DFT results

Calculations on MgCuPd₂ (P4/mmm, #123) with DFT-HSE06 yield an elastic stiffness coefficient c33 of 161.8 GPa, an elastic stiffness coefficient c44 of 79.90 GPa, a Hill-averaged Poisson ratio of 0.308, a polycrystalline longitudinal elastic wave velocity vl of 4.745 km/s, a polycrystalline transverse sound velocity of 2.499 km/s and a Debye temperature derived from elastic moduli of 341.8 K.

Calculations on TiNiRu₅ (P4/mmm, #123) with DFT-PBEsol yield a lowest zone-centre optic mode frequency (negative when imaginary) of 107.8 cm⁻¹.

Calculations on ZrW2S5Se (Cm) (at 3 GPa) with SCAN+rVV10 yield a V/N of 19.0 Å³/atom.

With AM05, we obtain for MgTa₂O₆ (C2/m, #12) (remark: doubtful) an average electron effective mass of 1.52 m_e.

Calculations on RbN₃ (P4/mmm, #123) with HSE06@PBE yield a calculated smallest direct gap of 4.987 eV.

Calculations on MgY₂B₆ (P6/mmm, #191) with PET-MAD-S 1.6 (machine-learned potential) yield a V/N of 11.4 Å³/atom.

With PBEsol+U+SOC, we obtain for Gd₃RbTl₂S₆ (C2/m, #12) a highest spin moment of any atom of 6.828 μB and a largest orbital moment magnitude on any atom of 0.007 μB.

Calculations on Ca₂Au (I4/mmm, #139) (on the lattice of Ca2Rh) with DFT (LDA) yield an average band velocity magnitude at EF of 5.261 10⁵ m/s.

Calculations on Ti2CdCl4 (C2/m) (at 2 GPa) with rVV10 yield a lowest zone-centre optic mode frequency (negative when imaginary) of 21.29 cm⁻¹.

Calculations on ordered Sn₀.₂Ge₀.₈ (Imma, #74) (+1.2% biaxial strain in the (100) plane) with DFT-PBEsol yield a calculated VBM–CBM gap of 0.00 eV.

With OFR2, we obtain for Zr₂CoAl₈ (P4/mmm, #123) a calculated VBM–CBM gap of 0.00 eV.

With DFT-r2SCAN, we obtain for In₇AsSb₆ (R3m, #160) a V/N of 34.3 Å³/atom.

With WC, we obtain for Li₂Ba₂ZrS₅ (C2/m, #12) (-0.5% biaxial strain in the (001) plane) a V/N of 22.8 Å³/atom.

Calculations on TiMo2CN2 (Cm) with PBEsol+DMFT yield a calculated VBM–CBM gap of 0.00 eV.

With r2SCAN+D3(BJ)-ATM, we obtain for Mg₄Cd₂Te₃S₃ (P1, #1) an average electron effective mass of 0.22 m_e.

Calculations on InGaAl2P2Sb2 (Pm) with HISS+SOC yield an average electron effective mass of 0.20 m_e.

With vdW-DF-cx, we obtain for Rb₂ZnCl₄ (I4/mmm, #139) a V/N of 27.4 Å³/atom. Measurements on Rb2ZnCl4 (Pnma) find a volume of 30.21 Å³/atom (diffraction).

Calculations on SbGaF6 (R-3) with EV93 (remark: doubtful) yield a harmonic mean of the directional hole effective masses of 2.214 m_e.

With DFT-HSE06, we obtain for ordered Mg₀.₂₅Cd₀.₂₅Zn₀.₅Se₀.₅S₀.₅ (C2, #5) (-2.25% biaxial strain in the (001) plane) an a of 12.59 Å, a unit cell dimension b of 5.581 Å, a lattice constant c of 5.844 Å, a mass density of 4.406 g/cm³, a mean distance to the closest neighbouring atom of 2.411 Å and a shortest Se–neighbor distance in the first coordination shell of 2.464 Å.

Calculations on InAl5Sb6 (P3m1) (on the lattice of InGa5Sb6) with DFT-r2SCAN yield a mean distance to the closest neighbouring atom of 2.676 Å and a mean distance between the aluminum site and the 4 closest atoms of 2.672 Å.

Calculations on H₂InCl₅ (P1, #1) with r2SCAN+D3(BJ)-ATM yield a V/N of 24.2 Å³/atom.

With DFT-r2SCAN, we obtain for CN (Pnnm) (+2.4% biaxial strain in the (010) plane, other dimensions held) a mean distance to the closest neighbouring atom of 1.453 Å, a shortest N–neighbor distance in the first coordination shell of 1.453 Å and a longest N–X distance (X = first-shell neighbor) of 1.498 Å.

With DFT-r2SCAN, we obtain for ordered CdS₀.₂₅Te₀.₂₅Se₀.₅ (Pc, #7) a V/N of 29.4 Å³/atom.

With DFT-PBEsol, we obtain for Ti₂Mo₂Pt (I4/mmm, #139) a ρλ perpendicular to the c-axis of 10.19 10⁻¹⁶ Ω m², a Hill-averaged Poisson ratio of 0.318, a polycrystalline longitudinal elastic wave velocity vl of 5.702 km/s, a polycrystalline transverse sound velocity of 2.949 km/s and a Debye temperature derived from elastic moduli of 396.1 K.

Calculations on ordered Ge₀.₅Sn₀.₅S₀.₅Se₀.₅ (R-3m, #166) with DFT-PBEsol yield a Hill shear modulus of 39.35 GPa, an isotropic Young's modulus in the Voigt–Reuss–Hill (VRH) scheme of 97.74 GPa, an elastic stiffness coefficient c11 of 111.9 GPa, an elastic stiffness coefficient c12 of 28.21 GPa, an elastic stiffness coefficient c13 of 47.84 GPa and an elastic stiffness coefficient c33 of 96.35 GPa.

Calculations on ordered In₀.₆Al₀.₄As (R3m, #160) (+1.5% uniaxial strain along [0001]) with r2SCAN50 yield a calculated VBM–CBM gap of 3.26 eV.

With TM, we obtain for LaOs₂Al₂B (P4/mmm, #123) a V/N of 16.6 Å³/atom.

Calculations on NaCl-type SnSe (-1.5% uniaxial strain along [111]) with DFT (LDA) (remark: without LO-TO splitting) yield a maximum zone-center phonon frequency (no LO-TO splitting) of 54 cm⁻¹.

Calculations on SrInClBr₂ (P2₁/m, #11) (-2.4% biaxial strain in the (001) plane) with r2SCAN-L yield a calculated smallest direct gap of 3.077 eV.

With optB88-vdW, we obtain for LaHCl₂ (R3m, #160) an elastic stiffness coefficient c44 of 9.24 GPa and a Hill-averaged Poisson ratio of 0.243.

With DFT-r2SCAN, we obtain for thortveitite-type Co₂As₂O₇ (remark: doubtful: two programs disagree under PBEsol) a lowest zone-centre optic mode frequency (negative when imaginary) of -313.9 cm⁻¹.

Calculations on ordered Hg₀.₂₅Cd₀.₇₅Se₀.₂₅Te₀.₇₅ (R3m, #160) with DFT (LDA) yield a V/N of 31.9 Å³/atom.